DFT results

Calculations on 1H-WSe2 monolayer, free-standing, with one top-side Se point vacancy and one Nb atom with HSE06+rVV10 on r2SCAN+rVV10 geometries (remark: the same calculation in r2SCAN+rVV10 missed its lab check) yield an E_bind at the most favourable binding site, free-atom reference, positive when bound of 5.57 eV and an energy of the most strongly bound site measured from the adatom state on the pristine sheet of -3.80 eV.
With r2SCAN meta-GGA, we obtain for Ti-for-Si substitution at the (101) twin interface in TiSi2 with the C54 structure (substituting for Si 2.0 Å from the boundary plane, one antisite atom per 0.80 nm², with a the shortest axis and c the longest) (remark: not checked against measurements) a ΔE_seg from a substitutional site in bulk TiSi2 (negative = attractive) of -0.50 eV.
With HSE06 on r2SCAN geometries, we obtain for an H atom (neighbours Zn at 1.74 Å (which has 4 O), Zn at 1.76 Å (4 O); nearest O at 2.41 and 2.43 Å) with the most spin in its sphere at interstitial H (charge 0; as H on metal; nearest metals Zn at 1.7 Å, Zn at 1.8 Å, Zn at 2.5 Å, Zn at 2.8 Å and Zn at 2.8 Å) in amorphous In-Zn oxide (In:Zn = 1:3) (remark: a learned potential made the glass; the structure isn't a minimum in HSE06; this form is never the stable one in HSE06) a s-channel spin population in the atom's projector augmented-wave sphere of 0.223 electrons.
With PBEsol on r2SCAN geometries, we obtain for trigonal ditantalum nitride (P-31m, No. 162) a formation energy of -1.06 eV/atom. In experiments on Ta2N (P-31m), the formation enthalpy is -270.7 kJ/mol (298.15 K, combustion bomb calorimetry).
Calculations on an N atom (in C7H12NOZr; bonded to 2 C and Zr, and to Zr of the surface) of the adsorbed product of the step O-Zr(C5H5)(NMe2)2* + H2O → O-Zr(C5H5)(NMe2)(OH)* + HNMe2 (earlier: ZrCp(NMe2)3 binds at O-H and loses NMe2 as HNMe2) on hydroxylated monoclinic ZrO2(-111), with 4.5 bridging OH per nm² (coverage 0.75 per nm²) with PBEsol ΔSCF on r2SCAN+rVV10 geometries (remark: not checked against measurements; the product may have lower forms) yield a nitrogen 1s binding energy minus that of nitrogen bonded to 2 carbon atoms and one zirconium atom in gaseous ZrCp(NMe2)3 of -0.29 eV.
Calculations on the I1 stacking fault on (0001) in hexagonal aluminum nitride (P6_3mc, No. 186) (biaxially compressed by 2% in the plane) with PBEsol on r2SCAN geometries (remark: not checked against measurements) yield a fault energy per unit area of 68.9 mJ/m².
With r2SCAN ΔSCF on r2SCAN+rVV10 geometries, we obtain for a C atom (in C2H5; bonded to 3 H and C; one of 2 alike) of reacted GaEt3 (split into C2H5Ga (on Rh) and 2 × C2H5 (on Rh)) on bare Rh(111) surface (adsorbate coverage of 1.01 per nm²) (remark: its lab check passed, but had no case like this; other products may be lower) a C 1s core-electron binding energy (CEBE) from EF on a scale anchored to one measured line of 284.27 eV.
With LAK ΔSCF on r2SCAN geometries, we obtain for an In atom (neighbours O at 2.02, 2.03, 2.04 and 2.06 Å; nearest metal In at 3.14 Å; 2.27 Å from the defect) at an O vacancy (charge +2; the missing O was bonded to 2 In, 1 Ga and 1 Zn; nearest metals In at 2.3 Å, Zn at 2.5 Å, In at 3.0 Å, Ga at 3.3 Å and Ga at 3.4 Å) in amorphous phase of InGaZnO4 (270 K/ps quench) (remark: not checked against measurements; a learned potential made the glass; includes a lasting rearrangement of the glass; without the cell's charged background, about 0.2 eV higher per unit of positive charge) an EB(In 3d) − ⟨EB(In 3d, defect-free film)⟩ of 0.59 eV.